{"formula": "Li2SrGeS3Se", "sg": "Cm", "xc": "HSE06", "theoretical E_gap [eV]": 2.97}
{"formula": "CuNbO3", "sg": "C2/m", "xc": "AM05", "theoretical E_gap [eV]": 1.27, "observed": "band gap 2.0 eV"}
{"formula": "In2Ga3As5", "sg": "Cm", "xc": "HSE12s", "theoretical E_gap [eV]": 0.93, "observed": "Ga0.6In0.4As (alloy, F-43m): band gap 0.9 eV (polycrystal, direct, n-type, extrapolated to 0 K, optical absorption)"}
{"formula": "ilmenite-type ZnTiO3", "sg": "R-3", "case": "-0.5% strain applied along the [0001] axis", "xc": "DD-RSH-CAM", "theoretical E_gap [eV]": 5.99, "observed": "unstrained ZnTiO3 (R-3): band gap 3.06 eV"}
{"formula": "IrAg6", "sg": "I4/mmm", "xc": "HISS", "theoretical E_gap [eV]": 0.00}
{"formula": "Cs4RbAuO2Te", "sg": "P4/mmm", "xc": "RS-DDH", "theoretical E_gap [eV]": 3.10}
{"formula": "Hf3C2Sb", "sg": "P63/mmc", "xc": "HSE06", "theoretical E_gap [eV]": 0.00}
{"formula": "RhNi4", "sg": "I4/mmm", "case": "(001) biaxial strain, ε = +2%", "xc": "rVV10", "theoretical E_gap [eV]": 0.00}
{"formula": "Mn2PbAl", "sg": "P4/mmm", "case": "in the Mn2GaAl lattice", "xc": "LDA", "theoretical E_gap [eV]": 0.00}
{"formula": "Ag2TeCl6", "sg": "R-3", "case": "(11-20) biaxial strain, ε = +0.5%", "xc": "vdW-DF-C09", "theoretical E_gap [eV]": 2.39}
{"formula": "CsH3Zn2S2O10", "sg": "C2/m", "xc": "HSE06", "theoretical E_gap [eV]": 5.95}
{"formula": "CuZn5", "sg": "Cmmm", "case": "in the AgZn5 lattice", "xc": "WC", "theoretical E_gap [eV]": 0.00}
{"formula": "AuTlTe2", "sg": "I-42d", "xc": "AM05", "theoretical E_gap [eV]": 0.00}
{"formula": "Ti2IrSi2", "sg": "P4/mbm", "xc": "HSE06", "theoretical E_gap [eV]": 0.00}
{"formula": "TaNb", "sg": "Pmm2", "xc": "r2SCAN+SOC", "theoretical E_gap [eV]": 0.00}
{"formula": "CaPbZn2O2S2", "sg": "P3m1", "case": "in the SrPbZn2O2S2 lattice", "xc": "HSE06", "theoretical E_gap [eV]": 3.26}
{"formula": "Sc2Pb3Ge", "sg": "Pm", "xc": "r2SCAN", "theoretical E_gap [eV]": 0.00}
{"formula": "C2H6N10S2", "sg": "P-1", "xc": "PBE0-1/3", "theoretical E_gap [eV]": 4.79}
{"formula": "AlS", "sg": "Cmcm", "case": "in the GaS lattice", "xc": "r2SCAN+D3(BJ)", "theoretical E_gap [eV]": 1.56}
{"formula": "Ge8SiC7", "sg": "P3m1", "case": "under 1 GPa", "xc": "LAK", "theoretical E_gap [eV]": 0.00}
{"formula": "LiYbCd", "sg": "P-6m2", "xc": "HSE06", "remark": "4f levels left out", "theoretical E_gap [eV]": 0.00}
{"formula": "Fe4Ir3Ni", "sg": "I4/mmm", "xc": "SOGGA11", "remark": "not the ground state", "theoretical E_gap [eV]": 0.00}
{"formula": "Fe4Co2PtNi3", "sg": "Amm2", "case": "under 12 GPa", "xc": "PBEsol+DMFT", "theoretical E_gap [eV]": 0.00}
{"formula": "CuGa2Te4", "sg": "Fmm2", "xc": "TM", "theoretical E_gap [eV]": 0.00}
{"formula": "PbGe2F6", "sg": "C2/m", "xc": "HSE06", "theoretical E_gap [eV]": 4.34}
{"formula": "Pb7S5Se2", "sg": "C2/m", "xc": "PBE0", "theoretical E_gap [eV]": 1.40}
{"formula": "C11H17NO3", "sg": "P1", "case": "-0.75% strain applied along the [001] axis", "xc": "DD-r2SCANH", "theoretical E_gap [eV]": 7.77}
{"formula": "Zr3Ti2Si3", "sg": "Cmcm", "case": "+1% biaxial strain in the (100) plane, other dimensions held", "xc": "PBEsol", "theoretical E_gap [eV]": 0.00}
{"formula": "Pt4GeS4Se", "sg": "R3m", "xc": "HSE06", "theoretical E_gap [eV]": 0.00}
{"formula": "ZrSnSe2S2", "sg": "P-4", "case": "under 4.5 GPa", "xc": "HSE06@PBE", "theoretical E_gap [eV]": 1.76}
{"formula": "Cd3Hg2ZnTe6", "sg": "P3m1", "xc": "HSE06", "theoretical E_gap [eV]": 0.75}
{"formula": "SrCuMnGe2", "sg": "I-4m2", "case": "uniaxial [001] strain of +3%, laterally clamped", "xc": "PBEsol", "theoretical E_gap [eV]": 0.00}